Cs4B9S9 (P-1): calculated and measured properties

Volume: calculated: r2SCAN 24.71 Å³/atom | lab: 23.97 Å³/atom (diffraction)